PBEsol run on InGaSb2 (space group P3m1) finished: lowest q = 0 optical phonon frequency ν_opt (minus sign if imaginary) = 30.67 1/cm
PBEsol run on FeAsCl (space group Pmn2_1, No. 31), P = 2.5 GPa (remark: without LO-TO splitting) finished: highest phonon wavenumber at q = 0 (without LO–TO splitting) = 386 1/cm
HSE06@PBE run on KBiO2 (space group R-3m, No. 166), P = 10 GPa finished: calculated electronic band gap = 1.96 eV
r2SCAN run on Ba2CaIrO6 (space group Fm-3m) (remark: not the ground state) finished: highest spin magnetic moment among all atomic sites = 0.000 Bohr magnetons
PBE run on Sc5AlN6 (space group C2/m, No. 12) finished: shortest Al nearest-neighbour distance = 2.168 Å, distance from Al to its farthest first-shell neighbor = 2.172 Å
PET-OMAD-S (machine-learned potential) run on ordered In0.5Ga0.5As0.5Sb0.5 (space group P3m1, No. 156) finished: bulk modulus K = 48 GPa
PBEsol+D3(BJ) run on Zn2InAl3O8 (space group Cm), -1% uniaxial strain along [100] finished: electron effective mass m* = 0.29 m_e
PBEsol run on LaBiFe2O6 (space group R32), at 2.5 GPa finished: net magnetic moment μ = 0.58 μB per atom
WC run on CuGaC (space group F-43m, No. 216) finished: calculated electronic band gap = 0.00 eV
PBE run on Al2YN3 (space group Immm) finished: enthalpy of formation = -1.10 eV/atom
MACE-MPA-0 (machine-learned potential) run on NiCu (space group P-6m2, No. 187) finished: structural energy difference relative to the P4/mmm form = -18.65 meV/atom
PBEsol run on ordered Sn0.5Si0.5O2 (space group Cmmm, No. 65), [100], [001] shear strain component = +5.4% finished: E_strain = 18.45 meV/atom, shear stress τ = 10.98 GPa
PBEsol run on Tl2FBr (space group P4/mmm, No. 123) (remark: without LO-TO splitting) finished: highest phonon wavenumber at q = 0 (without LO–TO splitting) = 94 1/cm
r2SCAN run on CdCu2O3 (space group P3m1) finished: calculated electronic band gap = 0.00 eV
PBEsol run on CoPd (space group R-3m, No. 166) finished: unit-cell edge length a = 2.637 Å, lattice constant c = 12.68 Å, theoretical density = 10.78 g cm⁻³, mean distance to the closest neighbouring atom = 2.605 Å, shortest Pd nearest-neighbour distance = 2.605 Å, distance from Pd to its farthest first-shell neighbor = 2.637 Å
PBEsol run on Zr3TiO8 (space group Pmm2) finished: harmonic mean of the directional hole effective masses = 1.580 m_e
PBEsol run on Li2CaI4 (space group P-42m) finished: cell volume per atom = 38.9 Å^3/atom
PBEsol run on W (space group P63/mmc) finished: cell volume per atom = 16.0 Å^3/atom [expt.: W (Im-3m): volume 15.85 Å³/atom (diffraction)]
PBE run on Y3Mn2Si3 (space group Cmcm, No. 63) finished: net magnetic moment μ = 0.00 μB per atom
PET-OMat-S (machine-learned potential) run on Nd2NiO4 (space group I4/mmm, No. 139), +2% (110) biaxial strain finished: cell volume per atom = 14.4 Å^3/atom [expt.: unstrained Nd2NiO4 (I4/mmm): volume 12.96 Å³/atom (diffraction)]
PBE run on vanadium dioxide (space group I4/mmm, No. 139) finished: cell volume per atom = 11.3 Å^3/atom [expt.: VO2 (P21/c): volume 9.84 Å³/atom (diffraction)]
PBE run on Nb4CN3 (space group P-6m2, No. 187) finished: density of electronic states g(E) within roughly 0.4 eV on either side of the Fermi level = 0.348 states/eV per atom
PBEsol run on KNaNiF4 (space group I4mm, No. 107), ε_[110] = +2%, uniaxial finished: unit-cell edge length a = 3.981 Å, lattice constant c = 12.31 Å, theoretical density = 3.352 g cm⁻³, mean distance to the closest neighbouring atom = 2.104 Å, shortest Na nearest-neighbour distance = 2.388 Å, distance from Na to its farthest first-shell neighbor = 2.864 Å
PBE run on Bi (space group P63/mmc) finished: density of electronic states g(E) within roughly 0.2 eV on either side of the Fermi level = 0.604 states/eV per atom, average Fermi velocity = 12.43 10⁵ m/s